1. TiAl3-type NbGa₃, P = 10 GPa: MACE-MPA-0 (machine-learned potential) average volume per atom 14.8 Å3/atom; vs experimental value: NbGa3 (I4/mmm) at ambient pressure: volume 15.65 Å³/atom (293 K, diffraction)
2. rhombohedral NaSn₂As₂ (R3̄m): DFT-LDA average DOS within approximately ±0.2 eV of the Fermi level 0.341 states/eV per atom
3. Cr3P (I-42m): DFT (PBEsol) average volume per atom 11.1 Å3/atom
4. monoclinic SrC₂N₂Se₂ (C2/c), uniaxial strain ε = -2.4% along [001]: DFT (PBEsol) (remark: doubtful) conduction-band effective mass 1.46 m_e
5. WPb2 (P6222): PET-OMAD-S (machine-learned potential) arithmetic mean of the Voigt and Reuss shear moduli 39.00 GPa, E_VRH 104.8 GPa, elastic stiffness coefficient c11 153.3 GPa, elastic stiffness coefficient c12 72.89 GPa, elastic stiffness coefficient c13 91.69 GPa, elastic stiffness coefficient c33 194.2 GPa
6. Ta2Mo2O11 (R-3m), +0.75% uniaxial strain along [11-20]: DFT-LDA (remark: doubtful) directionally averaged hole effective mass (harmonic mean) 2.148 m_e
7. Ni4AgCuIn2 (Pm): DFT (PBEsol) average DOS within approximately ±0.2 eV of the Fermi level 0.522 states/eV per atom
8. trigonal TiO₂ (P3₁21), uniaxially strained by +1.6% along [11̄00], zero transverse strain: DFT (PBEsol) mean distance to the closest neighbouring atom 1.814 Å, shortest center-to-vertex distance in the O coordination polyhedron 1.812 Å, maximum distance from O to its first-shell neighbors 1.816 Å
9. Cu2ScGaO4 (P-3m1): DFT (PBE) (remark: doubtful) directionally averaged hole effective mass (harmonic mean) 1.154 m_e
10. triclinic Li₂W₂O₇ (P1̄), biaxially strained by +2% in the (001) plane, cell otherwise fixed: r2SCAN meta-GGA energy relative to the unstrained structure 4.425 meV/atom, avg. in-plane stress (+ = tension) 3.225 GPa
11. tetragonal Fe₂Co₃Ni₃ (P4̄m2), under biaxial strain of -2% in the (001) plane: DFT (PBE) average DOS within approximately ±0.2 eV of the Fermi level 0.822 states/eV per atom, spin polarization P close to the Fermi level -58.88 %, largest local spin magnetic moment μ_spin 2.738 Bohr magnetons, energy relative to the unstrained structure 7.623 meV/atom, avg. in-plane stress (+ = tension) -5.439 GPa
12. orthorhombic Ti₂NbWCo₈ (Pmm2): DFT (PBEsol) average DOS within approximately ±0.4 eV of the Fermi level 1.481 states/eV per atom, spin polarization P close to the Fermi level -7.75 %, largest local spin magnetic moment μ_spin 0.305 Bohr magnetons